With PET-MAD-S 1.6 (machine-learned potential), we obtain for AlNbO4 (space group P2/c) a bulk elastic modulus of 212 GPa.
Calculations on Zn2Au3 (space group I4/mmm, #139) with r2SCAN meta-GGA yield a density ρ of 14.97 g/cc, a mean nearest-neighbor separation of 2.699 Å, a cell length a of 3.034 Å, a unit-cell parameter c of 17.39 Å and a mean distance between the zinc site and the 12 closest atoms of 2.820 Å.
Calculations on Zn6S3Se2Te (space group R3m, #160) with DFT (PBEsol) (remark: without LO-TO splitting) yield a highest phonon wavenumber at q = 0 (without LO–TO splitting) of 333 cm^-1.
Calculations on ErMn2Si2 (space group I4/mmm) with HSE06 hybrid DFT yield a N(E) within ~0.2 eV of EF of 1.009 states/eV per atom, a spin polarisation near the Fermi level of -78.77 % and a maximum atom-resolved spin moment of 4.006 Bohr magnetons. Experiment gives it an ordered moment of 8.9 μB (for Er, 1.8 K, neutron powder diffraction).
Calculations on InLiSSe (space group I212121, #24) (+3% uniaxial deformation along [100]) with HSE06 hybrid DFT yield a calculated band gap Eg of 2.87 eV.
Calculations on Ga2Al2SbAs3 (space group Pmm2, #25) ((001)-plane biaxial strain: -0.75%) with HSE06 hybrid DFT yield an atomic volume of 24.2 Å³/atom.
Calculations on GaPtRhMn (space group F-43m, #216) with HSE06 hybrid DFT yield a formation energy from the elements of -0.86 eV atom⁻¹.
Calculations on cubic ZnS ((110)-plane biaxial strain: -0.8%) with GW (G₀W₀@r2SCAN) yield a calculated band gap Eg of 3.61 eV. In experiments on unstrained ZnS (β, zincblende, F-43m), the band gap is 3.84 eV.
Calculations on Hg3S2Se (space group C2, #5) with HSE06+D3(BJ) yield an atomic volume of 23.6 Å³/atom.
Calculations on Sb3GaN4 (space group P3m1, #156) with r2SCAN meta-GGA yield a calculated band gap Eg of 0.00 eV.
Calculations on Sn2WS2Se4 (space group P3m1, #156) with rVV10 yield a bulk elastic modulus of 38 GPa.
Calculations on ZnCdYLa (space group P4mm, #99) with DFT (PBEsol) yield a ΘD (elastic) of 209.6 K.
With DFT (PBEsol), we obtain for Ti2C (space group R-3m, #166) a (ρλ)_ab of 10.67 10⁻¹⁶ Ω m², a c-axis resistivity–mean free path product of 19.81 10⁻¹⁶ Ω m² and an energy relative to the Fd-3m phase of 10.85 meV/atom.
Calculations on Al2ZnPt5 (space group Cmmm, #65) with DFT (PBEsol) yield an atomic volume of 14.3 Å³/atom.
With DFT (PBEsol), we obtain for ZnBa4 (space group I4/m, #87) a calculated band gap Eg of 0.00 eV.
With r2SCAN+SOC, we obtain for Ag2AuCd5 (space group Immm, #71) (remark: doubtful: it includes the strain energy of another functional's geometry) an energy relative to the composition-weighted average of Au3Ag and Cd3Ag in their Cmmm forms of -67.23 meV/atom.
With DFT (PBEsol), we obtain for SnGe8C3 (space group Pmm2) a lowest zone-center optical phonon frequency (negative if imaginary) of -693.1 cm^-1.
With DFT (PBEsol), we obtain for Ag5Fe4 (space group I4/mmm, #139) (keeping the Fe4Pt5 lattice) a calculated band gap Eg of 0.00 eV.
Calculations on rutile SnO2 (-1% uniaxial deformation along [001]) with r2SCAN meta-GGA (remark: without LO-TO splitting) yield a highest phonon wavenumber at q = 0 (without LO–TO splitting) of 767 cm^-1. Experiment gives unstrained SnO2 (rutile, P42/mnm) a highest zone-centre phonon of 776 cm⁻¹ (B2g Raman).
Calculations on CrLaSi2 (space group Cmcm, #63) with r2SCAN meta-GGA (remark: not the ground state) yield a formation energy from the elements of -0.54 eV atom⁻¹.
Calculations on CoTi2 (space group I4/mcm, #140) with HSE06 hybrid DFT yield an atomic volume of 14.6 Å³/atom. Experimentally, CoTi2 (Fd-3m) has a volume of 12.70 Å³/atom (diffraction).
Calculations on AgLiPd6Pt4 (space group I4/mmm, #139) with MACE-MPA-0 (machine-learned potential) yield a formation energy from the elements of -0.10 eV atom⁻¹.
With r2SCAN meta-GGA, we obtain for AcBr2I (space group Cmcm, #63) (+2% uniaxial deformation along [010]) an E_strain of 0.644 meV/atom and an axial stress under uniaxial loading (tensile positive) of 0.258 GPa.
With HSE06 hybrid DFT, we obtain for GaHf2N (space group P63/mmc, #194) a formation energy from the elements of -1.17 eV atom⁻¹.
Calculations on Si3Al5 (space group Cmmm, #65) (keeping the Ga3Al5 lattice) with HISS+SOC (remark: doubtful: it relaxed to a cell whose proportions differ from the given one's by over 8%) yield a calculated band gap Eg of 0.00 eV.
With HSE06 hybrid DFT, we obtain for Ga3In2N5 (space group I-4m2, #119) a calculated minimum direct energy gap of 1.568 eV. As measured, Ga3In2N5 (alloy, P63mc) has a band gap of 2.05 eV (film, optical transmission).
Calculations on Ca2H2BrI (space group P4mm, #99) with RPA@r2SCAN yield a formation energy from the elements of -1.46 eV atom⁻¹.
Calculations on Zr3C (space group Immm, #71) (keeping the Ti3C lattice) with r2SCAN meta-GGA yield a N(E) within ~0.2 eV of EF of 0.774 states/eV per atom, an average band velocity magnitude at EF of 3.799 10⁵ m/s, a direction-averaged ωp of 5.122 eV and a ⟨ρλ⟩ (orientational average) of 9.213 10⁻¹⁶ Ω m².
Calculations on TiPbO3 (space group Imma, #74) with DD-r2SCANH yield a calculated minimum direct energy gap of 3.419 eV.
With SevenNet-0+D3(BJ) (machine-learned potential), we obtain for HfZrGe2O8 (space group Cm) a bulk elastic modulus of 175 GPa.
With r2SCAN meta-GGA, we obtain for Na2LiNb3O6 (space group Cm) a mean high-frequency relative permittivity of 7.784 and a mean long-wavelength refractive index of 2.790.
Calculations on monoclinic BaCO3 with HSE06 hybrid DFT yield a calculated band gap Eg of 6.27 eV.